Computed values

Within GGA-PBEsol, KLaHf2O6 (space group Amm2) (at 5 GPa) is found to have a lattice parameter a of 8.160 Å, a unit cell dimension b of 5.692 Å, a unit-cell parameter c of 5.700 Å, a volumetric mass density of 7.915 g cm⁻³, a ⟨dNN⟩ of 2.166 Å and a distance from potassium to the closest atom in its first coordination shell of 2.831 Å.

C18H12N2S2 (space group P-1) (at 8 GPa) was studied in r²SCAN+D3(BJ), where its lattice parameter a equals 3.212 Å, its unit cell dimension b equals 7.201 Å, its unit-cell parameter c equals 12.05 Å, its volumetric mass density equals 1.938 g cm⁻³, its ⟨dNN⟩ equals 1.177 Å and its distance from sulfur to the closest atom in its first coordination shell equals 1.660 Å.

rhombohedral ordered Hg0.25Cd0.75S (space group #160) was studied in HSE, where its lattice parameter a equals 4.175 Å, its unit-cell parameter c equals 40.86 Å, its volumetric mass density equals 5.381 g cm⁻³ and its ⟨dNN⟩ equals 2.554 Å.

Hf3TiFe8 (space group R3m) (-0.75% biaxial strain in the (10-10) plane) was studied in GGA-PBEsol (remark: doubtful), where its lattice parameter a equals 4.841 Å, its unit-cell parameter c equals 23.48 Å, its volumetric mass density equals 10.84 g cm⁻³, its ⟨dNN⟩ equals 2.522 Å, its distance from hafnium to the closest atom in its first coordination shell equals 2.760 Å and its d_max from Hf to its first coordination shell equals 2.980 Å.

Within r²SCAN, Ti2Ru3Ni2Al3 (space group P4mm) is found to have a lattice parameter a of 3.027 Å, a unit-cell parameter c of 14.49 Å, a volumetric mass density of 7.466 g cm⁻³ and a ⟨dNN⟩ of 2.566 Å.

β′-MoO3 (space group #14) (1.5 GPa) was studied in r²SCAN, where its lattice parameter a equals 7.350 Å, its unit cell dimension b equals 7.356 Å, its unit-cell parameter c equals 10.39 Å, its volumetric mass density equals 4.666 g cm⁻³, its ⟨dNN⟩ equals 1.755 Å and its distance from molybdenum to the closest atom in its first coordination shell equals 1.737 Å. In experiments on MoO3 (P21/c), a = 7.425 Å (neutron powder diffraction, on the paper's own axes). In experiments on MoO3 (Pnma) at ambient pressure, the density is 4.696 g/cm³ (299 K).

Within r²SCAN, tetragonal Ga2Ir4Sr4SiGe (space group #107) is found to have a lattice parameter a of 6.048 Å, a unit-cell parameter c of 15.31 Å, a volumetric mass density of 8.064 g cm⁻³, a ⟨dNN⟩ of 2.694 Å, a distance from silicon to the closest atom in its first coordination shell of 2.391 Å and a d_max from Si to its first coordination shell of 2.391 Å.

monoclinic C16H6F4N2O2 (space group #14) was studied in r²SCAN+D3(BJ), where its lattice parameter a equals 12.72 Å, its unit cell dimension b equals 4.603 Å, its unit-cell parameter c equals 11.38 Å, its volumetric mass density equals 1.849 g cm⁻³, its ⟨dNN⟩ equals 1.221 Å and its conventional unit-cell parameter β equals 115.8 deg. Experiment gives C16H6F4N2O2 (P21/c) a = 12.708, b = 4.634, c = 11.596 Å (single crystal, 100 K, synchrotron single-crystal X-ray diffraction, on the paper's own axes).

Within HSE06+D3, monoclinic GaFeI6 (space group #8) (1 GPa) is found to have a lattice parameter a of 13.19 Å, a unit cell dimension b of 7.997 Å, a unit-cell parameter c of 7.342 Å, a volumetric mass density of 4.510 g cm⁻³, a ⟨dNN⟩ of 2.517 Å and a distance from gallium to the closest atom in its first coordination shell of 2.484 Å.

Within GGA-PBEsol, PtF4 (space group I41md) (+0.75% uniaxial strain along [110]) is found to have a lattice parameter a of 6.665 Å, a unit-cell parameter c of 5.835 Å, a volumetric mass density of 6.948 g cm⁻³ and a ⟨dNN⟩ of 1.907 Å. Experimentally, unstrained PtF4 (Fdd2) has a density of 7.08 g/cm³.

Within r²SCAN, orthorhombic In3Ti2Hf3 (space group #71) is found to have a lattice parameter a of 4.163 Å, a unit cell dimension b of 4.311 Å, a unit-cell parameter c of 18.18 Å, a volumetric mass density of 9.931 g cm⁻³ and a ⟨dNN⟩ of 2.972 Å.

monoclinic Pb2Ge3C (space group #8) (2 GPa) was studied in r²SCAN, where its lattice parameter a equals 13.30 Å, its unit cell dimension b equals 4.008 Å, its unit-cell parameter c equals 5.783 Å, its volumetric mass density equals 7.655 g cm⁻³, its ⟨dNN⟩ equals 2.250 Å and its distance from lead to the closest atom in its first coordination shell equals 2.299 Å.

Ta2W3N5 (space group Amm2) (at 5 GPa) was studied in r²SCAN, where its lattice parameter a equals 2.877 Å, its unit cell dimension b equals 2.876 Å, its unit-cell parameter c equals 24.98 Å, its volumetric mass density equals 15.80 g cm⁻³, its ⟨dNN⟩ equals 2.191 Å and its distance from tungsten to the closest atom in its first coordination shell equals 2.177 Å.

rhombohedral Zn3CoMg2 (space group #166) was studied in r²SCAN, where its lattice parameter a equals 5.022 Å, its unit-cell parameter c equals 12.22 Å, its volumetric mass density equals 5.668 g cm⁻³, its ⟨dNN⟩ equals 2.624 Å, its distance from cobalt to the closest atom in its first coordination shell equals 2.500 Å and its d_max from Co to its first coordination shell equals 2.500 Å.

2H-AlCuO2 (space group #194) was studied in HSE, where its lattice parameter a equals 2.855 Å, its unit-cell parameter c equals 11.31 Å, its volumetric mass density equals 5.099 g cm⁻³ and its ⟨dNN⟩ equals 1.876 Å. Experimentally, it has a = 2.858, c = 11.293 Å (diffraction). Experimentally, AlCuO2 (delafossite, R-3m) has a density of 5.06 g/cm³.

rhombohedral VGa3O7 (space group #160) was studied in HSE, where its lattice parameter a equals 8.094 Å, its unit-cell parameter c equals 6.945 Å, its volumetric mass density equals 4.704 g cm⁻³ and its ⟨dNN⟩ equals 1.794 Å.

Within GGA-PBEsol, Fe5Ge (space group P-3m1) (+0.5% biaxial strain in the (11-20) plane) is found to have a lattice parameter a of 3.988 Å, a unit-cell parameter c of 4.902 Å, a volumetric mass density of 8.692 g cm⁻³, a ⟨dNN⟩ of 2.419 Å, a distance from iron to the closest atom in its first coordination shell of 2.408 Å and a d_max from Fe to its first coordination shell of 2.879 Å.

monoclinic Al4Co4NbTaTi2 (space group #8) ((001) biaxial strain, ε = -3%) was studied in r²SCAN, where its lattice parameter a equals 5.682 Å, its unit cell dimension b equals 8.252 Å, its unit-cell parameter c equals 7.016 Å, its volumetric mass density equals 7.351 g cm⁻³, its ⟨dNN⟩ equals 2.471 Å and its distance from tantalum to the closest atom in its first coordination shell equals 2.633 Å.

WRu8 (space group I4/mmm) was studied in r²SCAN, where its lattice parameter a equals 8.089 Å, its unit-cell parameter c equals 3.800 Å, its volumetric mass density equals 13.25 g cm⁻³, its ⟨dNN⟩ equals 2.672 Å, its distance from ruthenium to the closest atom in its first coordination shell equals 2.660 Å and its d_max from Ru to its first coordination shell equals 2.728 Å.

Within r²SCAN+D3(BJ), monoclinic C2H12B2N2 (space group #14) is found to have a lattice parameter a of 4.487 Å, a unit cell dimension b of 6.678 Å, a volumetric mass density of 1.106 g cm⁻³, a ⟨dNN⟩ of 1.111 Å and a conventional unit-cell parameter β of 117.0 deg. In experiments on it, a = 4.576, b = 6.811 Å (single crystal, 100 K, single-crystal diffraction, on the paper's own axes).

C12H11Cl3CoN6 (space group P-1) was studied in r²SCAN+D3(BJ) (remark: doubtful: two programs disagree under rVV10), where its lattice parameter a equals 6.673 Å. In the lab, C12H11Cl3CoN6 (P-1) shows a = 6.717, b = 9.674, c = 12.513 Å (single crystal, 100 K, single-crystal X-ray diffraction, on the paper's own axes).

monoclinic AlIn2TeSe2 (space group #8) ((001) biaxial strain, ε = -2%) was studied in HSE06+D3, where its lattice parameter a equals 20.54 Å, its unit cell dimension b equals 3.945 Å, its unit-cell parameter c equals 9.112 Å, its volumetric mass density equals 5.052 g cm⁻³, its ⟨dNN⟩ equals 2.594 Å and its distance from indium to the closest atom in its first coordination shell equals 2.599 Å.

Within HSE, orthorhombic AlCo2Ta2As (space group #43) is found to have a lattice parameter a of 5.642 Å, a unit-cell parameter c of 11.34 Å, a volumetric mass density of 10.71 g cm⁻³ and a ⟨dNN⟩ of 2.438 Å.

SnPb4S2Te3 (space group I4mm) (-0.8% biaxial strain in the (001) plane) was studied in HSE, where its lattice parameter a equals 4.421 Å, its unit-cell parameter c equals 31.65 Å, its volumetric mass density equals 7.487 g cm⁻³, its ⟨dNN⟩ equals 2.960 Å, its distance from tellurium to the closest atom in its first coordination shell equals 3.083 Å and its d_max from Te to its first coordination shell equals 3.646 Å.

CdZnGe2As4 (space group I-4) was studied in HSE, where its lattice parameter a equals 5.834 Å, its unit-cell parameter c equals 11.29 Å, its volumetric mass density equals 5.382 g cm⁻³, its ⟨dNN⟩ equals 2.469 Å, its distance from cadmium to the closest atom in its first coordination shell equals 2.622 Å and its d_max from Cd to its first coordination shell equals 2.622 Å.

trigonal Bi2Se (space group #164) was studied in r²SCAN+rVV10, where its lattice parameter a equals 4.332 Å, its unit-cell parameter c equals 17.62 Å, its volumetric mass density equals 8.642 g cm⁻³ and its ⟨dNN⟩ equals 2.977 Å.

Within r²SCAN, trigonal Mo2ZrSiC4 (space group #156) ((11-20) biaxial strain, ε = +1%) is found to have a lattice parameter a of 3.449 Å, a unit-cell parameter c of 10.24 Å, a volumetric mass density of 5.712 g cm⁻³, a ⟨dNN⟩ of 1.987 Å, a distance from zirconium to the closest atom in its first coordination shell of 2.142 Å and a d_max from Zr to its first coordination shell of 2.381 Å.

Within HSE06+D3, hexagonal MoSe2 (space group #187) (1 GPa) is found to have a lattice parameter a of 3.250 Å, a unit-cell parameter c of 6.992 Å, a volumetric mass density of 6.592 g cm⁻³, a ⟨dNN⟩ of 2.502 Å, a distance from selenium to the closest atom in its first coordination shell of 2.502 Å and a d_max from Se to its first coordination shell of 2.502 Å. When MoSe2 (hexagonal, P63/mmc) at ambient pressure is measured, the density is 6.9 g/cm³ (298 K).

hexagonal VWS2Te2 (space group #187) (without spin polarization) was studied in rev-vdW-DF2, where its lattice parameter a equals 3.345 Å, its unit-cell parameter c equals 12.72 Å, its volumetric mass density equals 7.465 g cm⁻³ and its ⟨dNN⟩ equals 2.559 Å.

Within GGA-PBEsol, hexagonal SrKCO3F (space group #187) ((0001) biaxial strain, ε = -2%) is found to have a lattice parameter a of 5.133 Å, a unit-cell parameter c of 4.730 Å, a volumetric mass density of 3.165 g cm⁻³, a ⟨dNN⟩ of 1.830 Å, a distance from fluorine to the closest atom in its first coordination shell of 2.365 Å and a d_max from F to its first coordination shell of 2.365 Å. As measured, unstrained SrKCO3F (P-6m2) has a = 5.26, c = 4.696 Å.

Within GGA-PBEsol, pyrite-type PdF2 is found to have a lattice parameter a of 5.270 Å, a volumetric mass density of 6.555 g cm⁻³ and a ⟨dNN⟩ of 2.152 Å. In experiments on PdF2 (Pa-3), a = 5.329 Å (diffraction). In experiments on PdF2 (rutile, P42/mnm), the density is 5.85 g/cm³.

Within r²SCAN, Ru2NiAl2 (space group I4mm) is found to have a lattice parameter a of 2.955 Å, a unit-cell parameter c of 14.64 Å, a volumetric mass density of 8.174 g cm⁻³, a ⟨dNN⟩ of 2.535 Å, a distance from nickel to the closest atom in its first coordination shell of 2.498 Å and a d_max from Ni to its first coordination shell of 3.020 Å.